Simulation summary

Formula & Symmetry & System & lab value & Theory & Remark & Result \\
\hline
CaAuSb & F-43m & - & - & GGA-PBEsol & without LO-TO splitting & ω$_{max}$(Γ) 198 1/cm \\
Ca2PI & R-3m & -2.4% biaxial strain in the (11-20) plane & unstrained Ca2PI (R-3m): volume 29.75 Å³/atom (diffraction) & PET-OMat-S+D3(BJ) (machine-learned potential) & - & V/N 27.5 A^3/atom \\
cubic perovskite CsHgF$_{3}$ & - & - & - & GW (G0W0@PBE) & - & calculated minimum direct band gap 4.847 eV \\
SrAl$_{2}$Ge$_{2}$ & P$\bar{3}$m1, trigonal & - & - & GGA-PBEsol & - & V/N 22.7 A^3/atom \\
B2 RuAl & Pm$\bar{3}$m, cubic & - & volume 13.39 Å³/atom (diffraction) & GGA-PBEsol & - & V/N 13.2 A^3/atom \\
hexagonal MoP & - & at 4 GPa & - & r²SCAN & - & basal-plane ρλ 12.92 10⁻¹⁶ Ω m²; (ρλ)_c 9.109 10⁻¹⁶ Ω m² \\
CsCl-type RbBr & Pm$\bar{3}$m, cubic & - & RbBr (Fm-3m): volume 40.65 Å³/atom (diffraction) & GGA-PBEsol & - & V/N 33.8 A^3/atom \\
HfSnC$_{2}$ & P$\bar{4}$m2, tetragonal & - & - & r²SCAN & - & heat of formation 0.15 eV atom⁻¹ \\
Sc$_{2}$AlN$_{3}$ & P$\bar{3}$m1, trigonal & - & - & rSCAN & - & V/N 10.3 A^3/atom \\
YAuGa & P63/mmc & - & - & PET-OMat-S (machine-learned potential) & - & V/N 21.1 A^3/atom \\
hcp Re & P63/mmc & - & - & GGA-PBEsol & - & (ρλ)_c 4.463 10⁻¹⁶ Ω m² \\
MgZn$_{2}$Se$_{3}$ & I$\bar{4}$m2, tetragonal & on the lattice of MgZn2S3 & - & HSE06@PBE & - & calculated band gap 3.40 eV \\
lonsdaleite Si & - & +1.5% uniaxial strain along [11-20], other dimensions held & - & GGA-PBEsol & - & ΔE vs. the undeformed cell 2.542 meV per atom; applied uniaxial stress (σ > 0 for tension) 2.689 GPa \\
MgGeN$_{2}$ & R$\bar{3}$m, rhombohedral & - & - & PET-MAD-S 1.6+D3(BJ) (machine-learned potential) & - & stiffness matrix element C44 149.2 GPa; Hill-averaged Poisson ratio 0.197; polycrystalline P-wave velocity 8.793 km/s; v$_{t}$ (polycrystal) 5.399 km/s; Debye temperature from elastic constants 845.7 K \\
Pt & Fm-3m & at 5 GPa & Pt (Fm-3m) at ambient pressure: resistivity 10.6 μΩ cm (wire) & r²SCAN & - & electrical resistivity at 300 K 9.3 uOhm cm \\
Cu$_{3}$NbS$_{4}$ & I$\bar{4}$2m, tetragonal & - & Cu3NbS4 (P-43m): volume 20.80 Å³/atom (294 K, diffraction) & r²SCAN & - & V/N 18.7 A^3/atom \\